Calculated properties

crystal	space group	case	functional	remark	mean atomic volume [Å³/atom]	expt.
PbLaO2F	P2_1/m, No. 11	-	r²SCANh	-	20	-
Ru3Al5	I4mm, No. 107	-	PBEsol	-	14	-
Nb2Cr3Mo	R-3m, No. 166	-1% (0001) biaxial strain	PBEsol	-	14	-
Mn2Al2Ge	P-3m1, No. 164	-	MACE-MPA-0 (machine-learned potential)	-	15	-
Ruddlesden-Popper Sr2TiO4	-	+1% (110) biaxial strain	HSE06	-	14	unstrained Sr2TiO4 (I4/mmm): volume 13.58 Å³/atom (diffraction)
In2AlP2Sb	P3m1, No. 156	-	r2SCAN	-	27	-
Nb5Mo	P4/mmm, No. 123	-	r²SCAN+SOC	-	18	-
CuPN2	I-42d	+2.25% uniaxial strain along [110]	PET-OMat-S (machine-learned potential)	-	10	-
SrCaIr2Fe2Si4	C222	-	r²SCAN+rVV10	-	16	-
Fe9SnSi2	Immm, No. 71	-	r2SCAN	doubtful	12	-
ordered Sn0.3Ge0.7	R3m, No. 160	-	LDA	-	25	-
InBN2	P-4m2, No. 115	+1.5% (110) biaxial strain	PBEsol	-	10	-
TaMoInC	P-6m2, No. 187	-	HSE06	-	15	-
LiSc2TaO6	R3	+1.5% biaxial strain in the (0001) plane	WC	-	12	-
TlIO3	R3m	-	PET-OMAD-S (machine-learned potential)	-	17	-
BaSrAsI	R3m	-1.6% biaxial strain in the (11-20) plane	LDA	-	35	-